Calculated properties

Within rev-vdW-DF2, ordered GaTe₀.₅S₀.₅ (P3̄m1, #164) (-0.8% [11̄00] uniaxial strain) is found to have a volume of 26.1 Å³ per atom. Within rVV10, C₁₆H₈F₆O₆S₂ (P1̄, #2) (at p = 6 GPa) (remark: doubtful: the cell isn't fully relaxed) is found to have a volume of 9.1 Å³ per atom. In experiments on C16H8F6O6S2 (P-1) at ambient pressure, the volume is 11.34 Å³/atom (100 K, diffraction). Within DFT-PBEsol, ordered ZnGeP₀.₅As₁.₅ (P1, #1) (C2 configuration) is found to have a volume of 21.7 Å³ per atom. Within DFT (LDA), MnGa2 (I4/mmm) is found to have a volume of 12.8 Å³ per atom. AuSn₄InSb₄ (P2, #3) (-1% [001] uniaxial strain) was studied in PET-OMat-S (machine-learned potential), where its volume equals 27.9 Å³ per atom. SrInAlF₆ (P312, #149) was studied in rMS-RPBEl, where its volume equals 19.6 Å³ per atom. Within SG4, β′-TaRu (+1.5% [001] uniaxial strain) is found to have a volume of 15.6 Å³ per atom. As measured, unstrained TaRu (P4/mmm) has a volume of 15.37 Å³/atom (diffraction). Ag2InF5 (Cmcm) (-1% biaxial strain in the (010) plane) was studied in DFT-r2SCAN, where its volume equals 17.1 Å³ per atom. Within PET-OMat-S (machine-learned potential), LaYMgAl (P4mm, #99) is found to have a volume of 27.3 Å³ per atom. Ga5As2Sb3 (I-4m2) was studied in GAM, where its volume equals 28.8 Å³ per atom. V₂Sn (I4/mmm, #139) (ε_biax = +4.5% in the (001) plane) was studied in mBEEF, where its volume equals 16.1 Å³ per atom. PbGeAs₂ (P4̄m2, #115) was studied in DFT-PBEsol, where its volume equals 28.9 Å³ per atom. YGe3 (Cmcm) (+1% biaxial strain in the (100) plane) was studied in DFT-PBEsol, where its volume equals 20.2 Å³ per atom. Within DFT-r2SCAN, L12 TiAl₃ (-1% [110] uniaxial strain) is found to have a volume of 15.4 Å³ per atom. CClSb (I4mm, #107) was studied in r2SCAN+D3(BJ), where its volume equals 36.8 Å³ per atom. Within DFT-r2SCAN, Pb3Hg5S7Se (P3m1) is found to have a volume of 29.7 Å³ per atom.